Simulation summary

formula, symmetry, system, method, remark, calculated minimum direct energy gap [eV], experiment
In3Na5O4, Cm, -, rev-vdW-DF2, doubtful: the gap is so narrow that the bands may be crossed or inverted, 0.286, -
fluorite strontium chloride, -, at the lattice parameters of BaCl2, PBE0@PBE, -, 7.206, unstrained SrCl2 (Fm-3m): band gap 7.5 eV
SnGe2O6, C222, at the lattice parameters of SnSi2O6, HSE06@PBE, -, 4.597, -
MgZnSn2O6, R3, -, PBE0@PBE, -, 4.656, -
ZrSiC2, R3m, -, DFT (r2SCAN), -, 1.300, -
high-temperature clinoenstatite (magnesium metasilicate), -, +1.5% equibiaxial strain in (001), HSE06@PBE, -, 6.436, "unstrained MgSiO3 (enstatite, Pbca): band gap 8.8 eV (300 K, normal-incidence specular reflectance)"
CdZnSSe, P3m1, "+1.5% equibiaxial strain in (0001), other strain components zero", HSE06@PBE, -, 1.618, "Cd0.5Zn0.5S0.5Se0.5 (wurtzite, P63mc): band gap 2.43 eV (film, 300 K, optical transmission)"
YbMg2SbBi, P3m1, -, hybrid DFT (HSE06), 4f levels left out, 1.480, -
AlBN2, P-3m1, -, hybrid DFT (HSE06), -, 3.446, -
HgZnSSe, P3m1, -, WC, -, 0.361, -
ordered CdS0.5Se0.5, P3m1, -, WC, -, 0.523, -
boron arsenide, P6_3/mmc, -1.5% equibiaxial strain in (0001), r²SCAN+rVV10, doubtful: the gap is so narrow that the bands may be crossed or inverted, 0.171, "unstrained BAs (zinc blende, F-43m): smallest direct gap 4.12 eV (300 K, spectroscopic ellipsometry)"